Benchmark for MoFe2B4 (Immm)

Volume: measured: 8.47 Å³/atom (diffraction) | calculated: r2SCAN 8.37 Å³/atom; PET-OMat-S (machine-learned potential) 8.294 Å³/atom; SevenNet-0 (machine-learned potential) 8.337 Å³/atom; LDA 7.957 Å³/atom; PBE 8.298 Å³/atom; SevenNet-l3i5 (machine-learned potential) 8.325 Å³/atom; MACE-MPA-0 (machine-learned potential) 8.192 Å³/atom; PBEsol 8.104 Å³/atom; CHGNet 0.3.0 (machine-learned potential) 8.323 Å³/atom
Young's modulus: measured: 404 GPa (nanoindentation) | calculated: r2SCAN 465 GPa